We ran r²SCAN+rVV10 on hafnium ditelluride in R-3m, rhombohedral and found that its total magnetic moment per atom is 0.00 μB/atom. We ran r2SCAN on Ca2SiSe4 in Pnma and found that its total magnetic moment per atom is 0.00 μB/atom. When LaCo9Si4 in I4/mcm, tetragonal is calculated with r2SCAN, the total magnetic moment per atom is 0.72 μB/atom. When Ba5Hf3C2O10 in Pmma is calculated with r2SCAN, the total magnetic moment per atom is 0.00 μB/atom. When Ta3W2In in Cmcm, orthorhombic is calculated with r2SCAN, the total magnetic moment per atom is 0.00 μB/atom. We ran r2SCAN on Fe3SnGe in R-3m, rhombohedral and found that its total magnetic moment per atom is 1.43 μB/atom. When mercury selenide in C2/c, monoclinic is calculated with r²SCAN+rVV10, the total magnetic moment per atom is 0.00 μB/atom. We ran r2SCAN on Fe7CoN2 in Fm-3m, cubic and found that its total magnetic moment per atom is 2.09 μB/atom. We ran r²SCAN+rVV10 on Ba6BiAl(BO3)6 in R-3, rhombohedral and found that its total magnetic moment per atom is 0.00 μB/atom. We ran HSE06 on Cd21PtSe22 in P-1, triclinic and found that its total magnetic moment per atom is 0.00 μB/atom. When Sc3O in P-3m1, trigonal is calculated with SCAN (remark: the magnetic order is undecided), the total magnetic moment per atom is 0.04 μB/atom. We ran r2SCAN on BaNb2CO3 in I4/mmm and found that its total magnetic moment per atom is 0.00 μB/atom. When IrPb in P63/mmc, hexagonal is calculated with r2SCAN, the total magnetic moment per atom is 0.00 μB/atom. We ran r²SCAN+rVV10 on Zr2Hg4In2N in P-3m1, trigonal and found that its total magnetic moment per atom is 0.00 μB/atom. When Ca3(BO3)As in P63/mmc, hexagonal is calculated with r2SCAN, the total magnetic moment per atom is 0.00 μB/atom. When AgAlSeS in Pna21, orthorhombic is calculated with r²SCAN+rVV10, the total magnetic moment per atom is 0.00 μB/atom. We ran HSE06 on Cs3NbTe4 in Pnma and found that its total magnetic moment per atom is 0.00 μB/atom. We ran r2SCAN on HfGa in Pnma and found that its total magnetic moment per atom is 0.00 μB/atom. We ran r2SCAN on TiWN2 in P-6m2, hexagonal and found that its total magnetic moment per atom is 0.00 μB/atom. We ran r2SCAN on GaB6 in C2/m, monoclinic and found that its total magnetic moment per atom is 0.00 μB/atom. When KCa3Dy2Ru6Si6 in P4mm is calculated with r2SCAN (remark: 4f moments left out), the total magnetic moment per atom is 0.00 μB/atom. We ran r2SCAN on RbB4CN3 in P-62m, hexagonal and found that its total magnetic moment per atom is 0.00 μB/atom. When gallium tantalate in I41md, tetragonal is calculated with PBE0, the total magnetic moment per atom is 0.00 μB/atom. When MnFe4Si3 in Im-3m, cubic is calculated with r2SCAN, the total magnetic moment per atom is 0.38 μB/atom. Experimentally, MnFe4Si3 (alloy, P63/mcm) has a saturation moment per atom of 0.9523 μB (20 K, vibrating-sample magnetometry).